First-principles data

compound  symmetry  case  experiment  method  remark  result
Ag2TeI6  R-3  -  -  HSE06+D3  -  calculated E_gap 2.33 eV
Ba2PtNiSb2  P-6m2  -  -  DFT (r2SCAN)  -  elastic stiffness c13 31.03 GPa; elastic stiffness c33 79.11 GPa; elastic stiffness c44 25.41 GPa; largest single-site spin moment (m_max) 0.412 Bohr magnetons; Poisson's ratio νH in the Hill approximation 0.310; speed of sound (longitudinal, polycrystalline) 3.567 km/s
Pt2Cu3Ga2  R3m  +1.5% uniaxial strain along [0001]  -  PET-OMat-S (machine-learned potential)  -  E(ε) − E(0) 1.681 meV atom⁻¹; axial stress under uniaxial loading (tensile positive) 2.539 GPa
Be2Zn2STe3  Pmm2  at 1.5 GPa  -  TASK  -  energy at which optical absorption first reaches 10 per micrometre 3.982 eV; optical reflectivity at a wavelength of 589 nm 19.15 %; optical constant n at 589 nm 2.556; k at 589 nm 0.000; optical constant n at 193 nm 2.890; k at 193 nm 2.556
AlSiO3  P-31m  +1.5% biaxial strain in the (0001) plane, other dimensions held  -  PET-MAD-S 1.6 (machine-learned potential)  -  E(ε) − E(0) 6.863 meV atom⁻¹; average of the two in-plane principal stresses (tension taken as positive) 6.631 GPa
C6H4BCl3N2Te  C2/m  on the lattice of C6H4BCl3N2Se  -  HSE06+D3(BJ)  -  electron effective mass 1.79 m_e
Ta2O5  C2/m  +2.4% uniaxial strain along [001], other dimensions held  unstrained Ta2O5 (Amm2): band gap = 4.0 eV (powder, diffuse reflectance)  GW (G0W0 from HSE06)  -  calculated minimum direct energy gap 5.772 eV
CO2  R-3c  at 1 GPa  -  r²SCAN+D3(BJ)  -  calculated minimum direct energy gap 7.445 eV
Ti3IrPdIn3  P-6  -  -  DFT (r2SCAN)  -  D(E) averaged from about 0.2 eV below to about 0.2 eV above EF 0.684 states/eV per atom
PdSi2  Pnnm  -  -  DFT (LDA)  -  atomic volume 15.3 Å³ per atom
PtP  R-3m  -4.5% biaxial strain in the (0001) plane  -  optB88-vdW  -  D(E) averaged from about 0.2 eV below to about 0.2 eV above EF 0.443 states/eV per atom; mean Fermi velocity ⟨vF⟩ 7.017 10⁵ m/s
wolframite-type InVO4  P2/c  +2% biaxial strain in the (100) plane, other dimensions held  -  HLE17  -  electron effective mass 2.28 m_e
Co2AlSn  I4/mmm  -  -  SCAN+rVV10  doubtful: it includes the strain energy of another functional's geometry  relative energy vs. the P4/mmm ordering with 67% heteroatomic pairs -13.35 meV atom⁻¹
Ag3AlS4  Pc  -  -  DFT (LDA)  doubtful: it includes the strain energy of another functional's geometry  energy relative to the ordered I-42m structure 3.546 meV atom⁻¹
MgAg2GeSe4  Aem2  -  -  BEEF-vdW  doubtful: it includes the strain energy of another functional's geometry  E_f -0.38 eV per atom
TiPtPb  F-43m  -  -  DFT (LDA)  -  E_f -0.55 eV per atom
Co3NiAl2  Cm  +1.6% biaxial strain in the (100) plane, other dimensions held  -  hybrid DFT (HSE06)  -  total magnetic moment per atom 0.99 μB per atom
TiNbAl6  Cmme  at 2 GPa  -  DFT-PBEsol  -  atomic volume 15.4 Å³ per atom
Rb2PbF2I4  I4/mmm  on the lattice of Cs2PbF2I4  -  DFT (LDA)  doubtful  harmonic average of the effective mass of holes over crystal directions 0.880 m_e
LaPbO2Br  I4mm  -  -  DFT (r2SCAN)  -  elastic stiffness c13 16.67 GPa; elastic stiffness c33 26.35 GPa; elastic stiffness c44 14.90 GPa; Poisson's ratio νH in the Hill approximation 0.233; speed of sound (longitudinal, polycrystalline) 3.032 km/s; speed of sound (shear waves, polycrystal) 1.789 km/s
Zr4SnC2Se  P-6m2  -  -  DFT (r2SCAN)  -  elastic stiffness c33 273.0 GPa; elastic stiffness c44 107.3 GPa; Poisson's ratio νH in the Hill approximation 0.229; speed of sound (longitudinal, polycrystalline) 6.207 km/s; speed of sound (shear waves, polycrystal) 3.682 km/s; Debye temperature from elastic wave velocities 469.1 K
MgCu2SnSe4  I-4  -  -  SCAN+rVV10  -  calculated E_gap 0.18 eV
BaZnIn  P63/mmc  -  -  PET-OMAD-S (machine-learned potential)  -  Debye temperature from elastic wave velocities 182.0 K
MnFe2Si3  Cmmm  on the lattice of MnFe2Ge3  -  r²SCAN+rVV10  -  D(E) averaged from about 0.2 eV below to about 0.2 eV above EF 0.484 states/eV per atom; spin polarisation in the vicinity of the Fermi level 18.24 %; largest single-site spin moment (m_max) 2.665 Bohr magnetons
Ti2PtNiSi2  R3m  -  -  PET-OMat-S (machine-learned potential)  -  E_f -0.83 eV per atom
KHgN3O6  R3  -  -  rSCAN  doubtful  harmonic average of the effective mass of holes over crystal directions 1.360 m_e
BiSBr  P3m1  -  BiSBr (Pnma): smallest direct gap = 2.03 eV (film, photothermal deflection spectroscopy)  HSEsol  -  calculated minimum direct energy gap 2.295 eV
Li2Ba2PBi  P-6m2  -  -  PET-OMat-S (machine-learned potential)  -  bulk modulus B 31 GPa
Ge3SSe2Te3  P3m1  -  -  r²SCAN+rVV10  -  atomic volume 25.1 Å³ per atom
IrCo  Pm-3m  -  -  DFT-PBEsol  not the ground state  largest single-site spin moment (m_max) 1.327 Bohr magnetons
Ti4MoGeSi2  Imm2  -  -  AM05  doubtful: it includes the strain energy of another functional's geometry  E_f -0.51 eV per atom
V5Ni  P63/mmc  -  -  MEAM (force field)  -  atomic volume 13.6 Å³ per atom